PBEsol predicts that Cu₆Ag₆RuCo₃ (Pm) has a distance from silver to the closest atom in its first coordination shell of 2.657 angstrom and a longest center-to-vertex distance in the Ag coordination polyhedron of 2.819 angstrom.
evGW0@r²SCAN predicts that Fe₂P₂O₇ (C2/m) (uniaxial strain ∥ [010]: +1%) (remark: doubtful: this method may have relaxed the cell to another structure than the given one) has a calculated band-gap energy of 2.88 eV.
PBEsol predicts that MgPb4SSe4 (I4/m) (-0.5% biaxial strain in the (001) plane) has an average electron effective mass of 0.19 m_0.
PET-OMat-S (machine-learned potential) gives SnPbLi₂S₂Se₂ (P2) (P2 ordering, 44% unlike pairs) (remark: doubtful) a mean atomic volume of 24.6 A^3/atom.
r²SCAN predicts that Ga₅Ru₂Sr (Immm) has a softest optical mode frequency at q = 0 (negative if unstable) of -35.48 cm-1.
LDA predicts that Ca2YSbO6 (Fm-3m) has an average electron effective mass of 0.37 m_0.
LDA gives BSeS (P-1) a calculated Eg^dir of 1.791 eV.
SG4 gives Yb2O2S (P-3m1) (at 12 GPa) (remark: doubtful) an average electron effective mass of 0.63 m_0.
r²SCAN gives Fe₅Ta₄Ge (P4/mmm) a near-Fermi-level density of states (DOS, window half-width ≈ 0.2 eV) of 0.753 states/eV per atom, a degree of spin polarisation around EF of 17.36 % and a largest atomic spin magnetic moment of 2.165 μ_B.
PBEsol+SOC predicts that Fe₃Ta (Fm-3m) has a near-Fermi-level density of states (DOS, window half-width ≈ 0.4 eV) of 0.634 states/eV per atom, a largest atomic spin magnetic moment of 2.539 μ_B and a maximum absolute site-resolved orbital moment m_orb of 0.075 μ_B.
HSE06+D3(BJ) predicts that C16H22O8 (P-1) (at 1 GPa) (remark: without LO-TO splitting) has a highest Γ-point phonon frequency of 3199 cm-1.
r²SCAN predicts that Al₃Ni₂Fe (P4/mmm) has a reflectance at 589 nm of 46.36 %, a refractive index at 589 nm of 2.432, an extinction coefficient k at 589 nm of 2.521, a refractive index at 193 nm of 2.157 and an extinction coefficient k at 193 nm of 2.183.
r²SCAN+D3(BJ) predicts that C₁₀H₁₈Br₂N₄S₂Sn (P-1) (under an applied pressure of 2 GPa) has a mean atomic volume of 9.9 A^3/atom. Experiment gives C10H18Br2N4S2Sn (P-1) at ambient pressure a volume of 11.75 Å³/atom (293 K, diffraction).
GFN1-xTB (tight binding) predicts that W₃VSe₈ (Pmm2) (-1.5% (010) biaxial strain) has a mean atomic volume of 17.6 A^3/atom.
PBEsol gives Rb2LaInTe4 (P2/m) a mean atomic volume of 37.6 A^3/atom.
PBEsol predicts that Fe (Fm-3m) (uniaxial strain ∥ [111]: +0.5%) has a near-Fermi-level density of states (DOS, window half-width ≈ 0.2 eV) of 1.639 states/eV per atom, a Fermi-surface average of vF of 3.757 10⁵ m/s, a degree of spin polarisation around EF of -8.79 %, a strain energy per atom of 0.391 meV atom⁻¹ and a uniaxial normal stress (compression negative) of 2.973 GPa.